With r²SCAN, we obtain for V3NiRu4 (space group No. 139) an interband ε2 (3 eV) of 33 and an interband ε2 (5 eV) of 11.
Calculations on ScTaPt2Sn2 (space group No. 31) with r²SCAN yield an elastic constant (C44) of 78.1 GPa, an elastic constant (C55) of 77.8 GPa and an elastic constant (C66) of 55.9 GPa.
Calculations on YSc4In15 (space group No. 123) with r²SCAN yield a bulk modulus of 64 GPa.
With r²SCAN, we obtain for Mg3Ag (space group No. 185) an electrons per atom (filled shells, Ag 4d) of 9.9 and a band centre from the Fermi level (filled shells, Ag 4d) of -5.49 eV.
With r2SCAN+U shifted to the HSE06 gap, we obtain for RbMn(PO4)2 (space group P-1) a computed onset above band gap of 0.02 eV, an onset of direct absorption at 10 per μm of 0.87 eV, a direct absorption at 589 nm of 0.59 per μm and an efficiency of an ideal solar cell 0.5 μm thick by direct absorption of 20.9 %.
With r2SCAN+rVV10, we obtain for RhV3S8 (space group C2) a net moment of 0.17 μB/atom.
Calculations on gallium sesquisulfide (Ga2S3) (space group No. 12) with r2SCAN+rVV10 yield a volume of 22.5 Å³/atom. Experimentally, Ga2S3 (Cc) has a volume of 21.34 Å³/atom (294 K, diffraction).
With r²SCAN, we obtain for YbSi2O2N2 (space group No. 1) an electrons per atom (filled shells, O 2p) of 5.0, a band centre from the valence band top (filled shells, O 2p) of -7.03 eV, an electrons per atom (filled shells, N 2p) of 4.1 and a band centre from the valence band top (filled shells, N 2p) of -7.47 eV.
With r2SCAN+rVV10, we obtain for C8H4F4N2O (space group P-1) a volume of 10.0 Å³/atom. Experiment gives C8H4F4N2O (P-1) a volume of 11.01 Å³/atom (296 K, diffraction).
With r²SCAN, we obtain for CaPdGaGe2 (space group No. 119) a quadrupole coupling size (Pd) of 52.7 MHz, a highest NQR line (Pd) of 15.8 MHz, a field gradient Vzz (Ga) of -3.77 ×10²¹ V/m², a field gradient's asymmetry (Ga) of 0.00, a quadrupole coupling size (Ga) of 15.6 MHz and a highest NQR line (Ga) of 7.79 MHz.
Calculations on SrRuAs2 (space group No. 129) with r²SCAN yield a field gradient Vzz (Sr) of -5.21 ×10²¹ V/m², a field gradient's asymmetry (Sr) of 0.00, a quadrupole coupling size (Sr) of 38.4 MHz, a highest NQR line (Sr) of 6.40 MHz, a field gradient Vzz (Ru) of 4.83 ×10²¹ V/m² and a field gradient's asymmetry (Ru) of 0.00.
With r²SCAN, we obtain for Sc3ZnO (space group No. 176) a magnetisation of 0.14 T and a spin polarisation at Fermi level of 81 %.